Simulation summary

HfIrCuAl intermetallic in F-43m
functional: HSE
volume: 15.4 Å³ per atom

8H-SiC in P63mc, -1.5% uniaxial strain along [0001]
functional: GGA-PBEsol
volume: 10.2 Å³ per atom
lab value: unstrained SiC (8-layer polytype, P63mc): volume 10.34 Å³/atom (diffraction)

2H-aluminum phosphide, under biaxial strain of +1.6% in the (0001) plane
functional: PET-OMat-S (machine-learned potential)
volume: 21.4 Å³ per atom

TiGeSi in Cmmm
functional: PET-OMat-S (machine-learned potential)
volume: 15.4 Å³ per atom

yttrium monotelluride (YTe) in P4/nmm
functional: LDA
volume: 27.0 Å³ per atom
lab value: YTe (Fm-3m): volume 28.30 Å³/atom (diffraction)

1T-platinum disulfide, pressurized to 3 GPa
functional: r2SCAN+D3(BJ)
volume: 17.1 Å³ per atom
lab value: PtS2 (P-3m1) at ambient pressure: volume 18.26 Å³/atom (diffraction)

AuAs (gold arsenide) in Cmcm
functional: r2SCAN+D4
volume: 21.3 Å³ per atom

B2 VRu, uniaxially strained by +1.5% along [111]
functional: OFR2
volume: 13.3 Å³ per atom
lab value: unstrained VRu (Pm-3m): volume 13.50 Å³/atom (diffraction)

RbAgS (rubidium silver sulfide) in P63/mmc
functional: PET-OMat-S+D3(BJ) (machine-learned potential)
volume: 26.5 Å³ per atom

PdAl2 intermetallic in Fm-3m, under biaxial strain of +2.4% in the (001) plane
functional: optPBE-vdW
volume: 18.0 Å³ per atom

SrTiIrGa intermetallic in F-43m
functional: GGA-PBEsol
volume: 17.5 Å³ per atom

Zn2CdTe3 (zinc cadmium telluride) in Cmc21
functional: r2SCAN+D3(BJ)-ATM
volume: 30.2 Å³ per atom

Ti4B3C in Cm
functional: GGA-PBEsol
volume: 10.0 Å³ per atom

NbMo3 intermetallic in P42/mmc
functional: GGA-PBEsol
volume: 16.1 Å³ per atom

SrPtO3 in Cmcm
functional: MACE-MPA-0 (machine-learned potential)
volume: 12.8 Å³ per atom

W2TiMoSe8 (tungsten titanium molybdenum selenide) in P3m1
functional: rVV10
volume: 21.7 Å³ per atom